Calculated properties

r²SCAN+U predicts that Cd3Ge3Mo2O12 (space group Ia-3d) has a largest atomic magnetic moment of 1.78 Bohr magnetons, a J_s of 0.00 T and an energy gain of the FM state over the most stable alternative spin configuration of -4 meV per magnetic atom. r2SCAN gives BePtSi (space group Pnma) an E_form of -0.4 eV atom⁻¹. r²SCAN+rVV10 predicts that Bi4Pb7Te13 (space group P-1) has a cell volume per atom of 36 Å³/atom. r²SCAN+rVV10 predicts that MgP4Si2Zn (space group Pc) has a bulk modulus B_0 of 86 GPa. HSE06 predicts that ZrSe2 (space group Fd-3m) has a calculated direct band gap of 0.57 eV. Experimentally, ZrSe2 (P-3m1) has a smallest direct gap of 1.61 eV. r2SCAN predicts that C3OSc3Zr (space group R-3m) has a bulk modulus B_0 of 135 GPa. r²SCAN+rVV10 predicts that the (21-30) face of Al2GaKP4Sn (space group P63mc) has an E_surf of 1.0 J m⁻². r2SCAN gives Mn2BeB (space group Amm2) a bulk modulus B_0 of 146 GPa. r2SCAN gives Ta6Si5 (space group Ibam) a rigidity modulus of 118 GPa and a Young's modulus of elasticity of 300 GPa. r²SCAN+U gives O4PtV (space group Pc) a bulk modulus B_0 of 240 GPa. Boltzmann equation in PET-MAD, on a structure that the potential relaxed and DFT didn't, with Hg's mass set to 24.3 gives As8HgMg11 (space group C2) (temperature: 300, mass of: Hg, mass: 24.3) an average κ_L at 300 K (MLIP, BTE, one element's mass modified) of 2.50 W/mK, a largest principal value of the MLIP-BTE lattice thermal conductivity tensor at 300 K after mass substitution on one element of 2.61 W/mK, a Boltzmann-transport lattice thermal conductivity κ_l along the poorest-conducting direction at 300 K from a machine-learned force field after mass substitution on one element of 2.34 W/mK, a κ_lat anisotropy (max/min) at 300 K from the phonon BTE using an ML potential, with mass substitution on one element of 1.12, an average κ_L at 300 K without isotope scattering (MLIP, BTE, one element's mass altered) of 2.50 W/mK and a mean frequency-normalised phonon broadening at 300 K from Boltzmann transport using an ML force field with one element's atomic mass artificially changed of 2.39 %. r2SCAN gives the (010) face of RbSiTe4TlZn (space group I222) an E_surf of 0.2 J m⁻². r²SCAN+rVV10 gives the (012) face of Fe2SSe3 (space group Pmn21) (nonmagnetic calculation) (remark: may be polar) an E_surf of 1.4 J m⁻². Boltzmann equation in PET-MAD, on a structure that the potential relaxed and DFT didn't gives CdGeN2 (cadmium germanium nitride) (space group Pna21) (temperature: 300) a mean lattice thermal conductivity κ_L at 300 K (BTE, machine learning potential) of 25.68 W/mK, a lattice thermal conductivity along the most conductive direction at 300 K from the Boltzmann transport equation with a machine-learned potential of 27.42 W/mK, a MLIP-BTE phonon thermal conductivity at 300 K, minimised over all directions of 22.91 W/mK, a ratio of largest to smallest principal lattice thermal conductivity at 300 K from the phonon Boltzmann equation with a machine-learnt potential of 1.20, a mean lattice contribution to the thermal conductivity at 300 K with all elements monoisotopic (Boltzmann equation, machine-learnt potential) of 26.64 W/mK and an average phonon linewidth as a percentage of frequency at 300 K from a BTE calculation with a machine learning potential (MLP) of 0.76 %. r2SCAN gives the (20-1) surface of Zr5Mo (space group C2/m) an E_surf of 1.8 J m⁻². r²SCAN+U gives BaCu6O4 (space group Pnna) a rigidity modulus of 15 GPa and a Young's modulus of elasticity of 41 GPa. r²SCAN+rVV10 predicts that PbS2 (lead(IV) sulfide) (space group P-3m1) has a cell volume per atom of 24 Å³/atom. r2SCAN predicts that YbBO3 (space group C2/c) has a cell volume per atom of 11 Å³/atom. Experimentally, YbBO3 (P63/mcm) has a volume of 10.53 Å³/atom (diffraction). r²SCAN+rVV10 predicts that cubic tetraarsenic hexoxide has a rigidity modulus of 11 GPa and a Young's modulus of elasticity of 27 GPa. Experiment gives As4O6 (amorphous) a shear modulus of 4.5 GPa and a Young's modulus of 11.9 GPa. r2SCAN predicts that FeIr5 (space group Cmmm) has an E_form of -0.1 eV atom⁻¹. r2SCAN gives CaPd2Cd (space group I4/mmm) a bulk modulus B_0 of 90 GPa. r2SCAN gives Cu3Ge2P6Si3 (space group I-43m) an E_form of -0.1 eV atom⁻¹. HSE06 gives BaF4Pd (space group I4/mcm) a calculated bandgap energy of 3.8 eV. Ziman's formula (on r²SCAN's electron-phonon coupling, with PBEsol's spin-orbit correction) gives Sc2IrPt (space group P4/mmm) (spin-orbit: if heavy) a r2SCAN phonon-limited temperature coefficient of resistivity α at 300 K with any correction for spin-orbit coupling of 0.345 % per K.